Calculated properties

According to HSE06@PBE, Na₃BiO₄ (P2/c) has a calculated electronic band gap of 2.62 eV. When it is measured, the band gap is 2.61 eV (monoclinic, powder). According to r²SCAN+rVV10, NiCu₃O₆ (Cmmm) has an average DOS within approximately ±0.4 eV of the Fermi level of 0.306 states/eV per atom, a spin polarisation near the Fermi level of -11.08 % and a largest atomic spin magnetic moment of 0.950 Bohr magnetons. At the DFT-PBEsol level, Mg₄GaSn (P4/mmm) shows an average volume per atom of 23.9 A^3/atom. At the DFT-r2SCAN level, CaMgZn₂Se₄ (Amm2) (remark: doubtful) shows a reciprocal of the direction-averaged inverse hole effective mass of 1.671 m₀. According to DFT-HSE06, CsCN₄O₂ (P1̄) has a calculated direct gap E_g,dir of 2.700 eV. According to HISS, a two-dimensional (2D) nanosheet of Mg₂Ga₂S₅ (P3̄m1) (2 layers) has a calculated direct gap E_g,dir of 3.011 eV and a reciprocal of the direction-averaged inverse hole effective mass of 0.580 m₀. According to DFT-HSE06, Pd6Cu2Ge (P-62m) has an average DOS within approximately ±0.4 eV of the Fermi level of 0.309 states/eV per atom. According to DFT-HSE06, the v_Ru (q = 0) defect (site 2 of 2) in Ru₄Pt₃ (I4/mmm) (35-atom cell, Ru-rich) (remark: doubtful: it includes the strain energy of another functional's geometry) has an energy of formation of 2.66 eV. At the MS-PBEl level, Pd substituting for Rh in Mg3TiRh4 (P4/mmm) (1 in 16) shows an average DOS within approximately ±0.4 eV of the Fermi level of 0.364 states/eV per atom. At the DFT-r2SCAN level, Na₃HF₂ (P3̄m1) shows a calculated electronic band gap of 4.12 eV. At the DFT-PBEsol level, the (110) surface of V9Ir (C2/m) (7.9 Å film) shows an average DOS within approximately ±0.2 eV of the Fermi level of 1.350 states/eV per atom. According to DFT-r2SCAN, the P_In (q = 0) defect (site 4 of 6) in In₆Al₂P₇Sb (R3m) (48-atom cell) has a mean outward relaxation of the nearest neighbours around the defect of -0.038 Å and a maximum host-atom displacement of 0.110 Å.